{"compound": "NiAs-type ZrTe", "space_group": "P63/mmc", "method": "optB86b-vdW", "V/N [A^3/atom]": 23.7, "lab value": "volume = 22.75 Å³/atom (diffraction)"}
{"compound": "trigonal MoRu2Ni2Al4", "space_group": "P3m1", "method": "DFT (r2SCAN)", "V/N [A^3/atom]": 15.5}